Computed values

OFR2 gives Ir6Ta2B (space group #225) an electronic density of states near the Fermi level (within about 0.4 eV) of 0.530 states/eV per atom.
r2SCAN predicts that Ta substituting for W (site 1 of 2) in W4MoN5 (space group P-6m2) (1 in 16) (remark: doubtful: the cells may differ in a second way, such as a distortion that only some of them made, so their differences needn't come from the stated change) has an electronic density of states near the Fermi level (within about 0.4 eV) of 0.479 states/eV per atom.
rVV10 predicts that S_Se (site 7 of 7) in ZrPt3TeSe7 (space group #156) (1 of 21 replaced) (remark: doubtful: the average over energy may be far from the value at the Fermi level itself, and can even change the other way) has an electronic density of states near the Fermi level (within about 0.4 eV) of 0.321 states/eV per atom.
r²SCAN+SOC predicts that In5TaTi6 (space group #65) has an electronic density of states near the Fermi level (within about 0.4 eV) of 0.867 states/eV per atom.
HSEsol gives VMo3S4Te4 (space group #44) an electronic density of states near the Fermi level (within about 0.4 eV) of 0.275 states/eV per atom.
r2SCAN gives neutral Ni_Al in a sheet of AlNi5Se2 (32-atom host supercell) an electronic density of states near the Fermi level (within about 0.4 eV) of 0.638 states/eV per atom, an electron spin polarization in an energy window around EF of -21.17 % and a largest atomic spin magnetic moment of 1.123 μ_B.
HSE06+D3(BJ) gives a vanadium-on-tantalum substitution (site 2 of 2) in 6R-TaS2 (1 of 8 replaced) an electronic density of states near the Fermi level (within about 0.4 eV) of 0.253 states/eV per atom, an electron spin polarization in an energy window around EF of 6.03 %, a net spin magnetization integrated over the cell of 2.394 μ_B and a largest atomic spin magnetic moment of 1.813 μ_B.
r²SCAN+SOC gives neutral V_Cu (site 2 of 3) in Cu5AuPt6 (space group #71) (36-atom host supercell) an electronic density of states near the Fermi level (within about 0.4 eV) of 0.965 states/eV per atom.
rev-vdW-DF2 predicts that neutral V_C in Nb2CP (space group #194) (32-atom host supercell) has an electronic density of states near the Fermi level (within about 0.4 eV) of 0.328 states/eV per atom.
r2SCAN gives neutral V_In in In3Na (space group #221) (32-atom host supercell) an electronic density of states near the Fermi level (within about 0.4 eV) of 0.380 states/eV per atom.
HSE06 gives Y_K in TaHfK2O6 (space group #225) (1 of 8 replaced) an electronic density of states near the Fermi level (within about 0.4 eV) of 0.261 states/eV per atom.
r2SCAN predicts that Mn_Co (site 2 of 3) in Cu2Co5Ru (space group #187) (20% Mn doping) has an electronic density of states near the Fermi level (within about 0.4 eV) of 0.786 states/eV per atom, an electron spin polarization in an energy window around EF of -38.70 %, a net spin magnetization integrated over the cell of 11.14 μ_B and a largest atomic spin magnetic moment of 3.241 μ_B.
r2SCAN gives In3Ir5 (space group #65) an electronic density of states near the Fermi level (within about 0.4 eV) of 0.806 states/eV per atom.
PBEsol predicts that Fe_Mo in Co6MoNb (space group #25) (1 of 4 replaced) has an electronic density of states near the Fermi level (within about 0.4 eV) of 1.216 states/eV per atom, an electron spin polarization in an energy window around EF of -4.19 %, a net spin magnetization integrated over the cell of 12.64 μ_B and a largest atomic spin magnetic moment of 1.831 μ_B.
optB88-vdW+SOC gives Ni_Co in Co2UGe2 (space group #139) (1 of 10 replaced) an electronic density of states near the Fermi level (within about 0.4 eV) of 1.534 states/eV per atom, a net spin magnetization integrated over the cell of 11.93 μ_B, a largest atomic spin magnetic moment of 1.318 μ_B and a maximum on-site orbital magnetic moment (absolute value) of 2.029 μ_B.
rVV10 gives USb2 (space group P4/nmm) an electronic density of states near the Fermi level (within about 0.4 eV) of 1.930 states/eV per atom and a largest atomic spin magnetic moment of 1.782 μ_B. Experimentally, it has an ordered moment of 1.88 μB (for U).